Simulation summary

pyrite-type PtSb2 (Pa-3) / r²SCAN / formation energy -0.53 eV/atom [observed: formation enthalpy = -159.6 kJ/mol (powder, high-temperature direct synthesis calorimetry)]
Al6Co (Cmcm) / r²SCAN+rVV10, from the optical spectrum / ωp,intra 4.83 eV
Nb4CuLi3O12 (P1) / r²SCAN (remark: without LO-TO splitting) / ω_max(Γ) 872 cm-1
TaAl11La6O28 (C2) / r²SCAN with the gap of HSE06, with independent particles / imaginary part of the film's refractive index at 193 nm 0.11 / refractive index n of the film at 193 nm 2.28
CdGeAsP (I212121), temperature: 300, mass of: Cd, mass: 65.4 / Boltzmann equation in r²SCAN, with Cd's mass set to 65.4 / Tr(κph)/3 at T = 300 K from the phonon Boltzmann equation at the r2SCAN level, with one atomic species assigned a different mass 10.44 W m-1 K-1 / lattice thermal conductivity along the most conductive direction at 300 K (BTE, r2SCAN, atomic mass of one element changed) 10.93 W m-1 K-1 / κ_lat along the lowest-conductivity axis (T = 300 K, BTE, r²SCAN, mass of one atomic species changed) 10.16 W m-1 K-1 / κ_lat anisotropy ratio (max/min) at 300 K from the r2SCAN phonon BTE with mass substitution on a single element 1.08 / r2SCAN BTE isotope-pure κph at T = 300 K, averaged over directions, with one element assigned a different mass 10.60 W m-1 K-1 / r²SCAN BTE mode-averaged phonon linewidth normalized by frequency at 300 K with mass substitution on one element 1.17 %
P4S3 (Pnma) / r²SCAN+D4 / maximum zone-center phonon frequency without the nonanalytic correction 490 cm-1 / ratio of strongest-line to total infrared intensity (I_max/I_tot) 18 % / band strength A of the most intense infrared absorption 43 km/mol per formula unit / ΣI_IR/V (all modes) 1.35 km/mol per Å³
ScTi2N (Cmmm) / phonons alone in r²SCAN, at 300 K / r2SCAN electron mean free path at 300 K, including any spin-orbit correction 4.0 nm / intrinsic (phonon-limited) resistivity ρe-ph at T = 300 K (r²SCAN plus SOC correction, if any) 31.88 μΩ-cm
TiMg6O8 (Fm-3m) / HSE / atomic volume 10.0 Å³/atom
Cu3Na5HAs4O16 (P-1) / r²SCAN+U / formation energy -1.58 eV/atom
Dy2(CN2)NCl (Cmmm) / HSE (remark: 4f levels left out) / calculated band-gap energy 2.87 eV
HfTiAl (P63/mmc) / r²SCAN / atomic volume 18.1 Å³/atom
Co4Fe5Ge (R-3m) / r²SCAN / calculated band-gap energy 0.00 eV
Ni2Mn (Immm) / GGA-PBEsol / ρph(300 K) along the most conductive axis 14.11 μΩ-cm / magnitude of the mean phonon-limited current spin polarization 0.00 % / largest phonon-limited transport spin polarisation along any direction 0.00 %
BiNaTe2 (Fd-3m) / r²SCAN+rVV10 / formation energy -0.64 eV/atom
Ba4SbCl5 (Immm), (121) surface / r²SCAN / E_surf 0.24 J m⁻²
ScLiS2 (R-3m) / r²SCAN / formation energy -2.02 eV/atom
GaGeO3 (P-31m), temperature: 300 / HSE / largest principal value of the lattice thermal conductivity tensor at 300 K (HSE06, phonon BTE) 44.32 W m-1 K-1 / directionally averaged lattice thermal conductivity κL of the isotopically pure crystal at 300 K from the HSE06 phonon BTE 38.36 W m-1 K-1 / four-phonon scattering fraction for heat-carrying phonons at 300 K (BTE, HSE06) 2.8 % / phonon MFP at 50% of cumulative κL at 300 K from the HSE06 Boltzmann transport equation 282.1 nm / κph(300 K) along a from HSE06 Boltzmann transport calculations 44.32 W m-1 K-1 / HSE06-BTE κl ∥ b at 300 K 44.32 W m-1 K-1
Ca3SnSe4 (R-3m), temperature: 600, bands: hse06, carriers: holes, doping: 19 / strained cells' stresses (r²SCAN) / input longitudinal modulus for the AMSET calculation 97 GPa
Ba2AgCoN2 (Pmmm) / r²SCAN / shear modulus μ 32 GPa / elastic modulus 84 GPa
BeZn3Se4 (R3m) / HSE / calculated minimum direct energy gap 2.83 eV
MoVCrO7 (P-1), temperature: 300, grain: 50 / Boltzmann equation in PET-OMat, on a structure that the potential relaxed and DFT didn't / average fractional linewidth Γ/ω at T = 300 K from the phonon BTE with an ML potential 2.40 % / coherence fraction κC/κL at 300 K (MLIP, BTE) 13.03 % / relative contribution of four-phonon processes to the scattering of heat-carrying modes at 300 K, from the Boltzmann transport equation with a machine-learned potential 19.4 % / phonon mean free path at 50% cumulative lattice thermal conductivity at 300 K (BTE, machine-learning potential) 14.3 nm
Lu2PbSe4 (Pnma) / r²SCAN / net spin moment 0.00 μ_B/atom
ZrCrSbO6 (P42nm) / r²SCAN+U / atomic volume 11.5 Å³/atom
(121) SnMg2Se4 surface (Pnma) / r²SCAN+rVV10 / E_surf 0.52 J m⁻²